First-principles data

Cu1 Ge2 Sr1 Zn1 (No. 119) by BEEF-vdW → calculated bandgap energy 0.00 eV
Sn2TiS3Te3 (P3m1) by HSE12 → calculated bandgap energy 0.00 eV
chalcopyrite CdSnAs2 (I-42d) by HSE06 → calculated bandgap energy 0.21 eV; vs measured: band gap 0.26 eV (chalcopyrite, 298 K)
Cu4 Rh3 Ta3 (No. 156) by r²SCAN-L → calculated bandgap energy 0.00 eV
Co2 Cu2 Ni3 (No. 8) by HISS → calculated bandgap energy 0.00 eV
Cl1 I1 Mg4 P2 (No. 166) by HSE06 → calculated bandgap energy 1.80 eV
C22H12S2 (P21), +3% shear strain between [010] and [100] by GW (G0W0 from PBEsol) (remark: doubtful: the cells may differ in a second way, such as a distortion that only some of them made, so their differences needn't come from the stated change) → calculated bandgap energy 2.74 eV
VMnAl2 (P4/mmm), -1.5% biaxial strain in the (001) plane by HISS → calculated bandgap energy 0.00 eV
Cd1 Cs1 La1 Te3 (No. 63), -0.75% uniaxial strain along [100] by HSE06 → calculated bandgap energy 2.46 eV
La6IrO12 (R-3) by LDA → calculated bandgap energy 0.47 eV
S3 Sc1 Si1 (No. 162) by DD-PBE0 → calculated bandgap energy 2.10 eV
MgGa2S2Se2 (P1) by LC-ωPBE → calculated bandgap energy 8.35 eV
Ba1 Fe1 O6 Sb1 (No. 149), spins alternating (10-11) planes by HSE06 → calculated bandgap energy 2.76 eV
Mg2 Pb1 Se2 Te1 (No. 156) by B1WC → calculated bandgap energy 1.30 eV
Bi1 I1 Sr2 (No. 123), P2/m order with 67% unlike pairs by HISS → calculated bandgap energy 0.32 eV
zincblende MgTe, -3% uniaxial strain along [111] by revPBE0 → calculated bandgap energy 3.92 eV; vs measured: unstrained MgTe (F-43m): band gap 3.6 eV
Ba1 O3 Sb1 (No. 12) by HSE06 → calculated bandgap energy 1.57 eV; vs measured: Ba1 O3 Sb1 (breathing-distorted cubic perovskite, Fm-3m): smallest direct gap 2.54 eV (powder, 300 K, diffuse reflectance spectroscopy)
Pt1 S6 Ti1 Zr1 (No. 156), at 2 GPa by TM (remark: doubtful: the gap is so narrow that the bands may be crossed or inverted) → calculated bandgap energy 0.08 eV
C6H18SSi2 (No. 15) by DSH → calculated bandgap energy 8.02 eV
Re1 S6 Se2 Ta3 (No. 44), -3% biaxial strain in the (010) plane by rVV10 → calculated bandgap energy 0.00 eV
N1 Pt1 Ti2 V1 (No. 123), -1% biaxial strain in the (110) plane by OFR2 → calculated bandgap energy 0.00 eV
Hf2 S2 Se4 Ta1 (No. 156), -0.8% uniaxial strain along [0001] by HSE06 → calculated bandgap energy 0.00 eV
Co4 Ga1 Ge2 Li1 (No. 123) by LDA → calculated bandgap energy 0.00 eV
Fe1 Ni2 Te4 (No. 12) by AM05 → calculated bandgap energy 0.00 eV